First-principles data

crystal  space group  system  functional  remark  result  expt.
tetragonal GaBP2  P-4m2  -  r²SCAN  without LO-TO splitting  ω_max(Γ) 683 cm⁻¹  -
tetragonal Sc5GaN6  P4/mmm  lattice parameters set to Sc5InN6 values  r²SCAN  -  lowest q = 0 optical phonon frequency ν_opt (minus sign if imaginary) -134.1 cm⁻¹  -
FeMoPSb  Pm  -  PBE  -  D(E) averaged from about 0.2 eV below to about 0.2 eV above EF 0.764 states/eV per atom; degree of spin polarisation around EF -18.06 %; largest single-site spin moment (m_max) 1.063 μB  -
Zr4CN3  Cmmm  -  PBEsol  -  volume per atom 12 A^3/atom  -
B1 titanium monocarbide  -  -  r²SCAN+rVV10  -  D(E) averaged from about 0.2 eV below to about 0.2 eV above EF 0.130 states/eV per atom; modulus of rigidity (Hill average) 195.4 GPa; VRH Young's modulus 471.5 GPa; C11 547.8 GPa; C12 127.5 GPa; C44 186.2 GPa  shear modulus = 182 GPa (cubic, polycrystal, 293 K, isotropic average from single-crystal data), Young's modulus = 440 GPa, C11 = 513 GPa (halite, single crystal), C12 = 110 GPa (single crystal), C44 = 175 GPa (NaCl structure)
rhombohedral Hf3Nb2N5  R-3m  +1% strain along [1-100], no Poisson relaxation  PBEsol  -  D(E) averaged from about 0.2 eV below to about 0.2 eV above EF 0.355 states/eV per atom; energy difference ΔE with respect to the unstrained lattice 1.715 meV atom⁻¹; uniaxial stress (tension positive) 5.006 GPa  -
cubic VGe3  Pm-3n  -  PBEsol  -  unit-cell edge length a 5.015 angstrom; volumetric mass density 7.080 g/cm³; mean nearest-neighbor separation 2.581 angstrom; minimum distance from Ge to its nearest neighbors 2.507 angstrom; maximum distance from Ge to its first-shell neighbors 3.071 angstrom  -
orthorhombic tantalum(V) oxide  Pmm2  (001) biaxial strain, ε = -1%  PBE  -  unit-cell edge length a 3.827 angstrom; lattice parameter b 7.342 angstrom; lattice parameter c 6.272 angstrom; volumetric mass density 8.326 g/cm³; mean nearest-neighbor separation 1.938 angstrom; minimum distance from O to its nearest neighbors 1.925 angstrom  unstrained Ta2O5 (rhombic): density = 8.2 g/cm³
Ga2AlP2As  P3m1  -  PBE  -  harmonic mean of the directional hole effective masses 0.178 m_0; modulus of rigidity (Hill average) 46.49 GPa; VRH Young's modulus 115.2 GPa; C11 143.7 GPa; C12 42.69 GPa  -
monoclinic SiGe3S8  C2  -  SevenNet-l3i5 (machine-learned potential)  without LO-TO splitting  ω_max(Γ) 519 cm⁻¹  -
rhombohedral zinc metasilicate  R32  -  rigid-ion Morse (force field)  -  modulus of rigidity (Hill average) 73.57 GPa; VRH Young's modulus 198.5 GPa; C11 344.4 GPa; C12 187.6 GPa; C13 110.3 GPa; C33 473.0 GPa  -
hexagonal Fe5Si3  P6_3/mcm  (0001) biaxial strain, ε = -2.4%  PBEsol  -  volume per atom 11 A^3/atom  unstrained Fe5Si3 (P63/mcm): volume = 11.58 Å³/atom (diffraction)
monoclinic Sc3AlN4  Pm  uniaxially strained by +3% along [100]  PBE  -  unit-cell edge length a 4.660 angstrom; lattice parameter b 3.550 angstrom; lattice parameter c 6.270 angstrom; volumetric mass density 3.489 g/cm³; mean nearest-neighbor separation 2.025 angstrom; minimum distance from Sc to its nearest neighbors 2.053 angstrom  -
monoclinic Mg3Cu5O8  Pm  -  SevenNet-0 (machine-learned potential)  -  bulk modulus B0 114 GPa  -
hexagonal TaReS2Se2  P-6m2  -  PBE+D3(BJ)  -  magnetic moment 0.1 μB per atom  -
rhombohedral NaLiTa2O6  R3  -  PBEsol  -  formation energy per atom -2.7 eV per atom  -